Calculations on ScBr₂I (P6₃/mmc, #194) with r²SCAN yield a density of states within about 0.2 eV of the Fermi energy of 0.745 states/eV per atom.

With N12, we obtain for delafossite PdCoO₂ (R-3m, #166) (shear strain of +3.6% between the [1-100] and [0001] directions) a density of states within about 0.2 eV of the Fermi energy of 0.197 states/eV per atom, an average Fermi velocity of 4.335 10⁵ m/s, a strain energy Es of 2.365 meV/atom and a shear stress component of 2.150 GPa.

Calculations on L10 FeNi (P4/mmm, #123) ([001] axis strained uniaxially by +2.4%) with LDA yield a density of states within about 0.2 eV of the Fermi energy of 0.701 states/eV per atom, an average Fermi velocity of 4.152 10⁵ m/s, a spin polarization near the Fermi level of -20.13 % and a largest local spin magnetic moment μ_spin of 2.407 Bohr magnetons. Experimentally, unstrained FeNi (alloy, Fm-3m) has an ordered moment of 2.6 μB (for Fe, neutron diffuse scattering).

With HSEsol, we obtain for Pd₆Cu₂B (Fm-3m, #225) a density of states within about 0.2 eV of the Fermi energy of 0.282 states/eV per atom.